First-principles data

Compound & Symmetry & Case & Theory & Atomic volume [Å^3/atom] & observed \\
\hline
CaInBi2 & C2/m & - & PBEsol & 28.4 & - \\
Ba₃PtO₄ & I4/mmm & +1% biaxial strain in the (001) plane & r2SCAN & 18.5 & - \\
H₂SeCl & P1 & at 2 GPa & optB86b-vdW & 16.3 & - \\
gallium monosulfide & R3̄m & -3% uniaxial strain along [11-20] & r²SCAN+D3(BJ) & 21.1 & unstrained GaS (P63/mmc): volume = 21.57 Å³/atom (diffraction) \\